{"compound": "Pb7S5Te2", "space_group": "C2/m, monoclinic", "system": "+1.5% uniaxial strain along [010], other dimensions held", "method": "PBEsol", "computed band gap [eV]": 0.27}
{"compound": "VW2Ge3Si3", "space_group": "Cm, monoclinic", "method": "PBEsol", "computed band gap [eV]": 0.00}
{"compound": "TiSiC2", "space_group": "P63mc, hexagonal", "method": "PBE", "remark": "without LO-TO splitting", "highest zone-center phonon frequency [cm-1]": 784}
{"compound": "RbGaF4", "space_group": "I-4m2, tetragonal", "method": "PET-MAD-S 1.6 (machine-learned potential)", "elastic constant C44 [GPa]": 13.60}
{"compound": "Si4C3Ge", "space_group": "Pm, monoclinic", "system": "-2% biaxial strain in the (001) plane", "method": "PET-MAD-S 1.6 (machine-learned potential)", "volume [Å³/atom]": 12.1}
{"compound": "Bi2Sc4SeTe8", "space_group": "Cm", "method": "LDA", "mean electron effective mass [m_e]": 0.55}
{"compound": "Ru2FeSi", "space_group": "Fm-3m", "method": "PBE", "remark": "doubtful", "formation energy [eV/atom]": -0.34}
{"compound": "aluminium nitride", "space_group": "Fm-3m, cubic", "method": "PBE", "volume [Å³/atom]": 8.4, "measured": "AlN (P63mc): volume 10.43 Å³/atom (diffraction)"}
{"compound": "hexagonal GeSb4Te7", "space_group": "P-3m1", "method": "LDA", "formation energy [eV/atom]": -0.12, "measured": "formation enthalpy -135.32 kJ/mol (layered tetradymite-like, 298 K, silver-saturated, extrapolated from 455-505 K, EMF of galvanic cells)"}
{"compound": "HgCl2", "space_group": "P42/nmc", "method": "GW (G0W0 from PBE)", "computed band gap [eV]": 2.93, "measured": "HgCl2 (Pnma): optical gap 4.45 eV (300 K, optical absorption edge)"}
{"compound": "Mg4PbSiO8", "space_group": "F-43m", "system": "+3% biaxial strain in the (111) plane, other dimensions held", "method": "PBE", "computed smallest direct gap [eV]": 1.688}
{"compound": "MgZnO2", "space_group": "P3m1, trigonal", "system": "+1.5% biaxial strain in the (0001) plane, other dimensions held", "method": "rigid-ion Morse (force field)", "energy relative to the unstrained cell [meV/atom]": 5.042, "mean in-plane stress, positive in tension [GPa]": 4.399}
{"compound": "B2 MgY", "space_group": "Pm-3m, cubic", "method": "r2SCAN", "density of states within about 0.2 eV of the Fermi level [states/eV per atom]": 1.123, "mean Fermi velocity [10⁵ m/s]": 3.595}
{"compound": "cubic perovskite strontium titanium oxide", "system": "+1.6% biaxial strain in the (110) plane", "method": "GW (G0W0 from PBE)", "computed smallest direct gap [eV]": 3.473, "measured": "unstrained SrTiO3 (Pm-3m): smallest direct gap 3.74 eV (photoelectrolysis quantum efficiency)"}
{"compound": "Bi4S3Te3", "space_group": "C2/m, monoclinic", "method": "r2SCAN+rVV10", "density [g/cm³]": 6.947, "mean distance to the nearest neighbour [Å]": 2.853, "lattice constant a [Å]": 20.93, "lattice constant b [Å]": 4.196, "lattice constant c [Å]": 7.174, "β of the conventional cell [°]": 93.97}
{"compound": "1T-HfSe2", "space_group": "P-3m1", "system": "+1.5% biaxial strain in the (0001) plane", "method": "SevenNet-0+D3(BJ) (machine-learned potential)", "volume [Å³/atom]": 24.6}
{"compound": "C14 ZrMn2", "space_group": "P63/mmc", "method": "PBEsol", "formation energy [eV/atom]": -0.23, "measured": "formation enthalpy -74.1 kJ/mol, or -0.256 eV/atom (powder, high-temperature direct synthesis calorimetry)"}
{"compound": "CrWN2", "space_group": "Pmm2, orthorhombic", "system": "-1% uniaxial strain along [010]", "method": "PBEsol", "density of states within about 0.2 eV of the Fermi level [states/eV per atom]": 0.605, "mean Fermi velocity [10⁵ m/s]": 3.441, "energy relative to the unstrained cell [meV/atom]": 1.895, "uniaxial stress, positive in tension [GPa]": -6.644}
{"compound": "TiVGa5", "space_group": "Pmc21, orthorhombic", "system": "-1% biaxial strain in the (010) plane", "method": "r2SCAN", "density of states within about 0.4 eV of the Fermi level [states/eV per atom]": 0.434, "energy relative to the unstrained cell [meV/atom]": 2.763, "mean in-plane stress, positive in tension [GPa]": -2.797}
{"compound": "Heusler AlTaRu2", "space_group": "Fm-3m, cubic", "method": "PET-OMAD-S (machine-learned potential)", "shear modulus (Hill average) [GPa]": 133.0, "Young's modulus (Hill average) [GPa]": 336.2, "elastic constant C11 [GPa]": 416.9, "elastic constant C12 [GPa]": 147.1, "elastic constant C44 [GPa]": 131.8, "Poisson's ratio (Hill average)": 0.264}
{"compound": "Be12V", "space_group": "I4/mmm, tetragonal", "method": "PBEsol", "lattice constant a [Å]": 7.219, "lattice constant c [Å]": 4.147, "density [g/cm³]": 2.445, "mean distance to the nearest neighbour [Å]": 2.150, "measured": "a = 7.278, c = 4.212 Å (ThMn12 type), density 2.39 g/cm³ (298 K)"}
{"compound": "TaMo2", "space_group": "P-3m1", "method": "MACE-MPA-0 (machine-learned potential)", "formation energy [eV/atom]": -0.11}
{"compound": "spinel zinc indate", "system": "-2% uniaxial strain along [110]", "method": "LDA", "computed smallest direct gap [eV]": 1.183}
{"compound": "AgS", "space_group": "C2/c, monoclinic", "system": "-0.8% biaxial strain in the (001) plane", "method": "PBEsol", "lattice constant a [Å]": 6.006, "lattice constant b [Å]": 4.195, "lattice constant c [Å]": 6.253, "density [g/cm³]": 6.155, "mean distance to the nearest neighbour [Å]": 2.412, "shortest distance from S to its first shell of neighbours [Å]": 2.412}
{"compound": "potassium hexabromoselenate(IV)", "space_group": "Fm-3m, cubic", "system": "at 2 GPa", "method": "LDA", "mean electron effective mass [m_e]": 0.22}
{"compound": "Pd2In2Bi", "space_group": "P3m1, trigonal", "system": "on the lattice of Ni2In2Bi", "method": "PBE", "density of states within about 0.2 eV of the Fermi level [states/eV per atom]": 0.422}
{"compound": "CsW3O9", "space_group": "P6/mmm, hexagonal", "system": "at 7.5 GPa", "method": "PBEsol", "lattice constant a [Å]": 7.322, "lattice constant c [Å]": 3.787, "density [g/cm³]": 7.823, "mean distance to the nearest neighbour [Å]": 2.002, "shortest distance from Cs to its first shell of neighbours [Å]": 3.265, "longest distance from Cs to its first shell of neighbours [Å]": 4.122}
{"compound": "NaCdVF6", "space_group": "P-31c", "method": "PBE+U", "volume [Å³/atom]": 14.0}
{"compound": "Mg6S4SeTe", "space_group": "P3m1, trigonal", "method": "PBEsol", "hole mass (harmonic mean over directions) [m_e]": 0.453, "shear modulus (Hill average) [GPa]": 15.89, "Young's modulus (Hill average) [GPa]": 43.17, "elastic constant C11 [GPa]": 75.15, "elastic constant C12 [GPa]": 42.80}
{"compound": "HfSTe", "system": "nanosheet", "method": "PBEsol", "work function [eV]": 4.76}
{"compound": "InGa2AlO6", "space_group": "R3", "method": "PBEsol", "static dielectric constant": 13.7}
{"compound": "Ir2GeSi", "space_group": "P21, monoclinic", "system": "+1.5% biaxial strain in the (001) plane", "method": "PET-MAD-S 1.6 (machine-learned potential)", "volume [Å³/atom]": 14.2}